Computed values

Hf2V3Rh [R-3m, rhombohedral]
functional: SevenNet-l3i5 (machine-learned potential)
remark: without LO-TO splitting
highest-frequency Γ mode without LO–TO splitting: 281 cm⁻¹

Na2MgHgF6 [R3], -0.5% uniaxial strain along [1-100]
functional: r2SCAN
remark: without LO-TO splitting
highest-frequency Γ mode without LO–TO splitting: 460 cm⁻¹

MnRe3Ga4Si4 [I4mm, tetragonal], +3% uniaxial deformation along [110]
functional: PBEsol
remark: without LO-TO splitting
highest-frequency Γ mode without LO–TO splitting: 440 cm⁻¹

Pb2SSe [R-3m, rhombohedral]
functional: PBEsol
remark: without LO-TO splitting
highest-frequency Γ mode without LO–TO splitting: 189 cm⁻¹

HfTiCN [I41md]
functional: HSE06
remark: without LO-TO splitting
highest-frequency Γ mode without LO–TO splitting: 693 cm⁻¹

YTeBr [Pmmn], +1% biaxial strain in the (001) plane
functional: HSE06+D3
remark: without LO-TO splitting
highest-frequency Γ mode without LO–TO splitting: 197 cm⁻¹

Al3B2As5 [Imm2, orthorhombic], biaxially strained by -3% in the (100) plane
functional: PBEsol
remark: without LO-TO splitting
highest-frequency Γ mode without LO–TO splitting: 658 cm⁻¹

BeGaAlTe4 [I-4, tetragonal], biaxially strained by -0.8% in the (001) plane
functional: PBEsol
remark: without LO-TO splitting
highest-frequency Γ mode without LO–TO splitting: 472 cm⁻¹

Na2CuAg3Cl6 [C2], -3.6% biaxial strain in the (100) plane
functional: PBEsol
remark: without LO-TO splitting
highest-frequency Γ mode without LO–TO splitting: 246 cm⁻¹

AsSeCl [P3m1]
functional: rev-vdW-DF2
remark: without LO-TO splitting
highest-frequency Γ mode without LO–TO splitting: 272 cm⁻¹

Cd5ZnSSe5 [R3]
functional: HSE06
remark: without LO-TO splitting
highest-frequency Γ mode without LO–TO splitting: 268 cm⁻¹

Cd2Hg2ZnSe5 [Cm, monoclinic]
functional: PBEsol
remark: without LO-TO splitting
highest-frequency Γ mode without LO–TO splitting: 208 cm⁻¹

Mg2CdZn2O5 [I-4m2, tetragonal]
functional: HSE06
remark: without LO-TO splitting
highest-frequency Γ mode without LO–TO splitting: 642 cm⁻¹

PtAuAg2 [P-6m2, hexagonal]
functional: SevenNet-0 (machine-learned potential)
remark: without LO-TO splitting
highest-frequency Γ mode without LO–TO splitting: 158 cm⁻¹

SrC2 [C2/m, monoclinic]
functional: PBEsol
remark: without LO-TO splitting
highest-frequency Γ mode without LO–TO splitting: 1878 cm⁻¹
experimental value: SrC2 (I4/mmm): highest zone-centre phonon 1850 cm⁻¹ (powder)

Ta2WO8 [Cm, monoclinic], biaxially strained by +1.5% in the (001) plane
functional: r2SCAN
remark: without LO-TO splitting
highest-frequency Γ mode without LO–TO splitting: 941 cm⁻¹

In4AlPAs4 [Imm2], +3% uniaxial strain along [100]
functional: HSE06
remark: without LO-TO splitting
highest-frequency Γ mode without LO–TO splitting: 348 cm⁻¹

PbSi3CGe3 [Amm2]
functional: HISS
remark: without LO-TO splitting
highest-frequency Γ mode without LO–TO splitting: 648 cm⁻¹

MgSnP2O8 [C2/m, monoclinic], biaxially strained by -0.5% in the (100) plane
functional: r2SCAN
remark: without LO-TO splitting
highest-frequency Γ mode without LO–TO splitting: 1249 cm⁻¹

IrRhZnAl [F-43m, cubic], biaxially strained by -2.4% in the (110) plane
functional: HSE06
remark: without LO-TO splitting
highest-frequency Γ mode without LO–TO splitting: 358 cm⁻¹

SrLiZn [P4/nmm, tetragonal]
functional: r2SCAN
remark: without LO-TO splitting
highest-frequency Γ mode without LO–TO splitting: 287 cm⁻¹

HfNb2C2 [Immm, orthorhombic]
functional: MACE-MPA-0 (machine-learned potential)
remark: without LO-TO splitting
highest-frequency Γ mode without LO–TO splitting: 646 cm⁻¹

L12 MnNi3 [Pm-3m, cubic], +1% uniaxial deformation along [001]
functional: r2SCAN
remark: without LO-TO splitting
highest-frequency Γ mode without LO–TO splitting: 298 cm⁻¹

PdCo8 [I4/mmm, tetragonal]
functional: MEAM (force field)
remark: without LO-TO splitting
highest-frequency Γ mode without LO–TO splitting: 310 cm⁻¹

Ca4As2ClBr [P2/m, monoclinic]
functional: r2SCAN
remark: without LO-TO splitting
highest-frequency Γ mode without LO–TO splitting: 250 cm⁻¹

SrPbSeO6 [P312, trigonal], lattice fixed to that of SrPbTeO6
functional: r2SCAN
remark: without LO-TO splitting
highest-frequency Γ mode without LO–TO splitting: 635 cm⁻¹

Cu3TaS2Te2 [Cmm2, orthorhombic], -1.5% uniaxial deformation along [010]
functional: PBEsol
remark: without LO-TO splitting
highest-frequency Γ mode without LO–TO splitting: 403 cm⁻¹

HgZnSe2 [Cm, monoclinic], 4 GPa
functional: PBEsol
remark: without LO-TO splitting
highest-frequency Γ mode without LO–TO splitting: 242 cm⁻¹

MgAg2SnSe4 [I-42m, tetragonal], +1% biaxial strain in (100), no Poisson relaxation
functional: PBEsol
remark: without LO-TO splitting
highest-frequency Γ mode without LO–TO splitting: 266 cm⁻¹

AgAlSe2O8 [C2/m, monoclinic]
functional: r2SCAN
remark: without LO-TO splitting
highest-frequency Γ mode without LO–TO splitting: 971 cm⁻¹

Rb3BAs2 [C2/c], +3.6% shear strain between [001] and [010]
functional: PBEsol
remark: without LO-TO splitting
highest-frequency Γ mode without LO–TO splitting: 973 cm⁻¹

cubic Mn3Ga [Fm-3m, cubic]
functional: optB86b-vdW
remark: without LO-TO splitting
highest-frequency Γ mode without LO–TO splitting: 264 cm⁻¹